Simulation summary

Within vdW-DF, NiPt₆W in P4/mmm is found to have a density of electronic states g(E) within roughly 0.4 eV on either side of the Fermi level of 1.071 states/eV per atom, an electron spin polarization in an energy window around EF of -15.61 % and a largest atomic spin magnetic moment of 0.440 μB. Neutral antisite Mg on the Al sublattice (Mg_Al) in Al₂Au₈Mg in P1̄ (33-atom cell) was studied in DFT-r2SCAN, where its average outward relaxation of the first-neighbor shell around the defect equals 0.065 angstrom and its maximum change in position of a host atom equals 0.234 angstrom. Within DFT-HSE06, the (001) face of Al₄CuPt in C2/m (21.1 Å film) is found to have a density of electronic states g(E) within roughly 0.2 eV on either side of the Fermi level of 0.299 states/eV per atom. The (010) surface of In2Ga3P4As in Cm (4.0 Å film) was studied in DFT-HSE06, where its mean NN distance equals 2.348 angstrom, its distance between the top and bottom atomic planes of the slab equals 2.715 angstrom and its shortest nearest-neighbor distance equals 2.287 angstrom. Within r2SCAN+D3(BJ)+SOC, HfPdGe in Pnma is found to have an E_form of -0.88 eV per atom. Within DFT-HSE06, Se substituting for S (Se_S) (site 3 of 3) in Ag₂SiS₃ in P2₁/c (1 in 12) is found to have a substitution energy E_sub of 0.21 eV. Cl substituting for Se (Cl_Se) (site 2 of 2) in Ge₆S₃Se₂Te in Cm (1 in 6) was studied in DFT-HSE06, where its calculated maximum gap around the Fermi energy equals 0.346 eV and its calculated HOMO-LUMO gap equals 0.000 eV. A neutral O interstitial defect (Oᵢ) in SnNi₁₄Mn in P4/mmm (32-atom cell) was studied in SOGGA, where its density of electronic states g(E) within roughly 0.4 eV on either side of the Fermi level equals 1.365 states/eV per atom, its electron spin polarization in an energy window around EF equals -35.45 %, its total magnetic moment per cell equals 19.14 μB and its largest atomic spin magnetic moment equals 3.138 μB. Within DFT-r2SCAN, Zn₄HgSSe₄ in Cm is found to have an a-axis lattice constant of 6.968 angstrom, a unit-cell parameter b of 12.07 angstrom and a c-axis length of 16.79 angstrom. A neutral vacancy on the Ru sublattice (V_Ru) in NiRu₂Y₃ in P4/mmm (24-atom cell) was studied in DFT-PBEsol, where its density of electronic states g(E) within roughly 0.4 eV on either side of the Fermi level equals 0.509 states/eV per atom. CuHf₂As₄ in P4̄m2 was studied in DFT-r2SCAN, where its density of electronic states g(E) within roughly 0.4 eV on either side of the Fermi level equals 0.204 states/eV per atom. Neutral antisite Ge on the Fe sublattice (Ge_Fe) in Rh₄FeMg₂Ge in P4/mmm (32-atom cell) was studied in DFT-r2SCAN, where its density of electronic states g(E) within roughly 0.4 eV on either side of the Fermi level equals 0.243 states/eV per atom, its electron spin polarization in an energy window around EF equals -12.41 %, its total magnetic moment per cell equals 14.15 μB and its largest atomic spin magnetic moment equals 3.582 μB. RhMg₄Ca in Pmma was studied in DFT-r2SCAN, where its density of electronic states g(E) within roughly 0.4 eV on either side of the Fermi level equals 0.507 states/eV per atom. Neutral antisite Sn on the Si sublattice (Sn_Si) in SnGeSi in P3̄m1 (24-atom cell, from the pure elements) was studied in DFT-PBEsol, where its defect formation energy equals 0.03 eV. A two-dimensional crystal of hafnium triselenide (HfSe₃) in P2₁/m (3 layers) was studied in DFT (LDA), where its calculated bandgap energy equals 0.27 eV. When bulk HfSe3 (P21/m) is measured, the band gap is 1.02 eV. The (010) surface of IrRhAl4 in C2/m (3.6 Å film) was studied in PBEsol+DMFT, where its highest long-lived on-site d-electron moment in the paramagnetic (PM) phase equals 0.000 μB, its highest instantaneous on-site magnetic moment of the d electrons equals 1.105 μB and its quasiparticle mass renormalisation equals 1.018. Within DFT-PBEsol, neutral interstitial Al (Alᵢ) in Al₅GaAg in P4/mmm (28-atom cell) is found to have a density of electronic states g(E) within roughly 0.4 eV on either side of the Fermi level of 0.362 states/eV per atom. Within HISS, the (112̄0) face of Ga₃InP₃As in R3m (7.9 Å film) is found to have a calculated minimum direct band gap of 2.514 eV. Within DFT-r2SCAN, the (10-10) surface of ScAgSn in P63mc (3.9 Å film) is found to have a specific surface energy of 1.27 J/m2. Within DFT-r2SCAN, the (001) surface of YZr5Zn6 in Immm (7.1 Å film) is found to have a workfunction of 4.14 eV. MgCN2 in R-3m was studied in PET-OMat-S (machine-learned potential), where its average volume per atom equals 11.2 Å3/atom. Within DFT-PBEsol, the (100) face of AlPtCa in Pnma (3.5 Å film) is found to have a specific surface energy of 1.26 J/m2. Within AM05, As substituting for N (next to 1 Ge and 3 Si) in SnGe2Si3N8 in R-3m (1 in 16) (remark: doubtful: it includes the strain energy of another functional's geometry) is found to have a substitution energy E_sub of 4.00 eV. Within HISS, a neutral O interstitial defect (Oᵢ) in ZnY₃ in P4/mmm (32-atom cell) is found to have a density of electronic states g(E) within roughly 0.4 eV on either side of the Fermi level of 0.852 states/eV per atom. Within r2SCAN+rVV10, Ni substituting for Ag (5-fold site) in Ag2HPO4 in P3112 (1 in 6) is found to have a substitution energy E_sub of 0.21 eV. CoNiAu2Sn8 in I4/mmm was studied in DFT-HSE06, where its density of electronic states g(E) within roughly 0.4 eV on either side of the Fermi level equals 0.368 states/eV per atom and its highest Γ-point phonon frequency of the simulation cell equals 170.8 1/cm. Within SevenNet-0 (machine-learned potential), the (11-20) surface of KCrSeTe in R3m (5.9 Å film) is found to have a specific surface energy of 0.29 J/m2. Within DFT-PBEsol, La substituting for Sr (La_Sr) (12-fold site) in Sr₃Ba₁₁ in C2/m (1 in 6) is found to have a density of electronic states g(E) within roughly 0.4 eV on either side of the Fermi level of 1.749 states/eV per atom. tritin octafluoride (Sn₃F₈) in P2₁/c was studied in N12-SX, where its calculated maximum gap around the Fermi energy equals 4.569 eV and its calculated HOMO-LUMO gap equals 4.569 eV. Cr substituting for Mo (Cr_Mo) in wolframite-type magnesium molybdate (1 in 4) was studied in DFT-r2SCAN, where its substitution energy E_sub equals 2.48 eV. A two-dimensional crystal of Lu₂CAt₂ in P3̄m1 (2 layers) was studied in r2SCAN+SOC, where its density of electronic states g(E) within roughly 0.2 eV on either side of the Fermi level equals 0.139 states/eV per atom. Within DFT-r2SCAN, the (001) face of Cu₂Pd in I4/mmm (4.5 Å film) is found to have a calculated bandgap energy of 0.00 eV.